Calculated properties

formula, space group, system, method, remark, result, experiment
CrSrSiO₅, "C2/c, monoclinic", -, r²SCAN, -, largest spin moment on one atom 2.190 μB, -
Eu3Sb5O12, I-43m, -, r2SCAN0, -, largest spin moment on one atom 5.909 μB, -
FeVNaF₇, "Cmcm, orthorhombic", -, r²SCAN, -, largest spin moment on one atom 4.240 μB, -
FeBaPO₅, "C2, monoclinic", -, r²SCAN, -, largest spin moment on one atom 3.920 μB, -
α-manganese(IV) oxide, -, ferromagnetic (001) planes stacked antiferromagnetically, r²SCAN, -, largest spin moment on one atom 2.759 μB; energy relative to the ferromagnetic start -38.09 meV per Mn atom, "MnO2 (rutile, P42/mnm): ordered moment = 2.34 μB (for Mn, neutron scattering)"
CrAsS₄, -, free-standing 2D crystal, r²SCAN, not the ground state, largest spin moment on one atom 2.978 μB, -
NbVNaO₄, "C2, monoclinic", -, PBE+U, -, largest spin moment on one atom 2.620 μB, -
CrK₃F₆, "Fm-3m, cubic", -, GGA-PBEsol, -, largest spin moment on one atom 2.695 μB, -
AlFe₂Ca₃Si₃, "P6₃/mmc, hexagonal", -, GGA-PBE, -, largest spin moment on one atom 1.680 μB, -
manganous oxide, "R-3m, rhombohedral", -, GGA-PBE, -, largest spin moment on one atom 4.216 μB, "ordered moment = 4.61 μB (for Mn, 2 K, neutron powder diffraction)"
Sr2TiRuO6, I4/m, -, HSE, -, largest spin moment on one atom 1.492 μB, -
Mn₂VSrO₇, "Pmmn, orthorhombic", -, r²SCAN, -, largest spin moment on one atom 2.650 μB, -